r2SCAN meta-GGA gives L1₂-ordered Pt3Ag a volume per atom of 15.6 Å³ per atom. Measurements on it find a volume of 14.83 Å³/atom (diffraction). r2SCAN meta-GGA gives Zr6CdAg (space group Pm-3) a volume per atom of 21.7 Å³ per atom. r2SCAN meta-GGA gives GaInS2 (space group R3m) a volume per atom of 20.6 Å³ per atom. HSE06 hybrid DFT predicts that BaSr2O3 (space group Immm) has a volume per atom of 19.4 Å³ per atom. DFT (PBEsol) gives La2RhPd (space group Amm2) a volume per atom of 23.5 Å³ per atom. CHGNet 0.3.0 (machine-learned potential) predicts that ruthenium oxide (space group P4_2/mnm) has a volume per atom of 10.8 Å³ per atom. Measurements on it find a volume of 10.45 Å³/atom (diffraction). PBE0 gives β-silicon nitride a volume per atom of 10.3 Å³ per atom. In the lab, it shows a volume of 10.40 Å³/atom (295 K, diffraction). EAM (force field) gives TiMoCu (space group P4/nmm) a volume per atom of 15.2 Å³ per atom. PET-OMat-S (machine-learned potential) predicts that CdPbSeTe (space group P3m1) has a volume per atom of 38.0 Å³ per atom. HSE06 hybrid DFT predicts that CsK2RbAu2P2 (space group Pm) has a volume per atom of 31.5 Å³ per atom. HSEsol predicts that Cs2AuCl (space group Fm-3m) has a volume per atom of 36.1 Å³ per atom. DFT-LDA gives Zn5SSe3Te (space group R3m) a volume per atom of 22.6 Å³ per atom.